Simulation summary

- FeCoPtNi (Pmmm): PET-OMat-S (machine-learned potential) volume 12.4 Å^3/atom
- HfZrSi2O8 (I-4m2), +1% uniaxial strain along [001]: DFT-PBE volume 11.2 Å^3/atom
- orthorhombic zinc monoantimonide (Pbca): MACE-MPA-0+D3(BJ) (machine-learned potential) volume 24.3 Å^3/atom [lab value: volume 24.41 Å³/atom (diffraction)]
- TiSiC2 (P63mc): DFT-PBE volume 11.8 Å^3/atom